DFT results

| Compound | Symmetry | Functional | Calculated E_gap [eV] | expt. |
|---|---|---|---|---|
| Ag3SbS4 | Pmn21 | HSE | 1.19 | - |
| CaFeN | P4/mmm | HSE | 0.00 | - |
| MoTe2 | R3m | HSE06+D3 | 0.92 | MoTe2 (2H, P63/mmc): band gap = 0.88 eV (300 K, infrared measurement at ambient conditions) |
| rock-salt LaN | Fm-3m | r2SCAN+rVV10 | 0.12 | - |
| Sb2Se2S | P6_3mc | r2SCAN+rVV10 | 0.16 | Sb2Se2S (alloy, Pnma): band gap = 1.25 eV (nanostructure, optical absorption) |
| wurtzite MgS | P6_3mc | r2SCAN+rVV10 | 4.11 | - |
| Cs7LiPb8 | C2/c | HSE | 0.97 | - |
| KAl3SnP4 | P3m1 | r2SCAN+rVV10 | 0.13 | - |